{"formula": "monoclinic lanthanum dititanate", "xc": "optB88-vdW", "a-axis length [angstrom]": 7.805, "b lattice parameter [angstrom]": 5.573, "c lattice constant [angstrom]": 13.110, "unit-cell angle β [degrees]": 98.61, "expt.": "a = 7.81, b = 5.55, c = 13.02 Å (X-ray diffraction, on the paper's own axes)"}
{"formula": "pyrite-type osmium disulfide", "sg": "Pa-3, cubic", "xc": "PBEsol", "a-axis length [angstrom]": 5.601, "expt.": "a = 5.62 Å (erlichmanite (pyrite type), synthetic)"}
{"formula": "Th2S3", "sg": "Pnma", "xc": "HSE06", "a-axis length [angstrom]": 10.778, "b lattice parameter [angstrom]": 3.874, "c lattice constant [angstrom]": 11.092, "expt.": "a = 10.99, b = 3.96, c = 10.85 Å (diffraction, on the paper's own axes)"}
{"formula": "A15 Nb3Pb", "xc": "revTPSS", "a-axis length [angstrom]": 5.320, "expt.": "a = 5.333 Å (diffraction)"}